Zn3In2O6 (space group R3m) by HSE06 -> computed band-gap energy 2.24 eV [observed: Zn3In2O6 (lamellar, wurtzite-type ZnO slabs interspersed with InO3 lamella, R-3m): band gap 2.6 eV]
Ca3Ni4Si4 (space group Immm, orthorhombic) by PBEsol -> E_form -0.60 eV/atom
SrZnOSe (space group P63mc, hexagonal), temperature: 600, carriers: holes, doping: 19 by r2SCAN -> hole drift mobility along the second-best axis at T = 600 K from AMSET 7 cm² V⁻¹ s⁻¹, ratio of POP to total scattering rate for holes in the pristine crystal at T = 600 K 96 %, polar optical phonon scattering rate of holes in the pure crystal at 600 K 332.9 per ps, AMSET-calculated mobility at 600 K for a hole concentration of 10¹⁹ cm⁻³ 5 cm² V⁻¹ s⁻¹, p-type conductivity at p = 10¹⁹ cm⁻³ and 600 K (AMSET) 8 S/cm, peak thermoelectric power factor (PF) for holes along the most favorable axis calculated with AMSET at 600 K 4.3 μW/(cm K²)
ScRh4In3 (space group I4/mmm, tetragonal) by G₀W₀@r2SCAN -> G0W0 electron lifetime at 2 eV 8.2 fs, electron inelastic mean free path λ at 2 eV in the G0W0 approximation 3.0 nm, electron inelastic mean free path λ at 5 eV in the G0W0 approximation 1.5 nm, G0W0 hole lifetime at 2 eV 8.5 fs, hot-hole inelastic mean free path λ_h at 2 eV from one-shot GW 1.8 nm
Ti3ZnN (space group Cmcm) by r2SCAN -> E_form -1.01 eV/atom
mitrofanovite Pt3Te4 (space group R-3m, rhombohedral) by the Boltzmann equation for a metal (on r2SCAN's electron-phonon coupling, with PBEsol's spin-orbit correction) -> r2SCAN electron mean free path at 300 K, including any spin-orbit correction 10.1 nm, resistivity due to phonon scattering at 300 K, calculated with the r2SCAN functional and any correction for spin-orbit interaction 23.34 μΩ-cm, electrical resistivity of a square nanowire 8 nm wide at 300 K (r2SCAN, with any SOC correction) 35.6 μΩ-cm, Drude relaxation time at 300 K 14.8 fs, maximum-to-minimum directional resistivity ratio from r2SCAN with any spin-orbit coupling correction 3.73, phonon-limited resistivity at 300 K along the most conductive direction (r2SCAN, with any spin-orbit correction) 17.64 μΩ-cm
monoclinic copper germanium sulfide by HSE06 -> computed direct gap E_g^dir 1.20 eV, computed fundamental gap including spin–orbit effects 1.19 eV [observed: band gap 1.59 eV (exciton photoluminescence)]
Bi2NiO6 (space group P312, trigonal), temperature: 300, grain: 20 by Boltzmann equation in r2SCAN+U -> r2SCAN+U BTE lattice thermal conductivity κ_lat at 300 K, averaged over x, y and z 4.25 W/(m K), lowest directional κ_L at 300 K (r2SCAN+U, phonon BTE) 3.89 W/(m K), r2SCAN+U Boltzmann-transport phonon thermal conductivity anisotropy factor (highest/lowest direction) at T = 300 K 1.27, mean relative phonon linewidth at 300 K (BTE, r2SCAN+U) 1.34 %, coherence fraction κ_C/κ_L at 300 K (r2SCAN+U, BTE) 4.45 %, average κ_lat (r2SCAN+U, 300 K, grain size 20 nm) 2.29 W/(m K)